| Formula | Space group | Case | Functional | Remark | Result | experiment |
|---|---|---|---|---|---|---|
| InSc₂N | P6₃/mmc | lattice fixed to that of Y₂InN | GGA-PBEsol | - | calculated VBM–CBM gap 0.00 eV | - |
| CuCdSr₄P₂As₂ | Pm | - | r²SCAN | - | average volume per atom 28.3 Å³ per atom | - |
| TaTi3CN3 | P3m1 | on the lattice of TaW3CN3 | DFT-LDA | - | electronic DOS in a window of about ±0.2 eV centered on the Fermi energy 0.796 states/eV per atom; spin polarization near the Fermi level 2.94 %; maximum spin magnetic moment on a single atom 0.109 Bohr magnetons | - |
| V₃B₄ | Immm | [100] axis strained uniaxially by +2% | PET-OMat-S (machine-learned potential) | - | average volume per atom 8.7 Å³ per atom | unstrained V3B4 (Immm): volume = 8.52 Å³/atom (diffraction) |
| MgCuCaSi₂ | I-4m2 | - | MS-PBEl | - | average volume per atom 18.8 Å³ per atom | - |
| AgZnVS3O | P1 | - | r²SCAN | - | B_0 28 GPa | - |
| MnSi₂ | Fm-3m | - | GGA-PBEsol | without LO-TO splitting | top zone-centre optical mode 330 1/cm | - |
| Al₂BP₂As | I-4m2 | [100] axis strained uniaxially by +2% | HSE | - | calculated smallest valence-to-conduction band gap at the same k-point 1.470 eV | - |
| LiPdP | F-43m | - | vdW-DF-cx | - | average volume per atom 15.0 Å³ per atom | - |
| CsNaCd2Sb2 | P-3m1 | - | sX-LDA | doubtful: the gap is so narrow that the bands may be crossed or inverted | calculated smallest valence-to-conduction band gap at the same k-point 0.133 eV | - |
| AlAgSeTe | Cc | - | GGA-PBEsol | - | E_form -0.42 eV/atom | - |
| In₃Ru | P4₂/mnm | (110) biaxial strain, ε = +1% | r²SCAN | - | lowest Γ-point phonon frequency excluding acoustic modes (imaginary reported as negative) 47.02 1/cm | - |
| MgCu₂SiTe₄ | I-42m | - | PET-OMat-S (machine-learned potential) | - | lowest Γ-point phonon frequency excluding acoustic modes (imaginary reported as negative) 46.69 1/cm; lattice thermal conductivity (κ_xx + κ_yy + κ_zz)/3 at room temperature 4.067 W/(m·K); phonon thermal conductivity perpendicular to the c-axis at room temperature 4.396 W/(m·K); κ_ph ∥ c at room temperature 3.410 W/(m·K); orientation-averaged phonon thermal conductivity at room temperature for isotopically pure material 4.136 W/(m·K) | - |
| AuAgIr₂Lu₄C₂ | I4/mmm | shear strain of +1.12% between the [100] and [001] directions | r²SCAN | without LO-TO splitting | top zone-centre optical mode 997 1/cm | - |
| Cd₃HgSTe₃ | R3m | - | DFT-LDA | - | E_form -0.34 eV/atom | - |
| Pt₃Ni | Pm-3m | lattice fixed to that of TaPt₃ | DFT-LDA | without LO-TO splitting | top zone-centre optical mode 161 1/cm | - |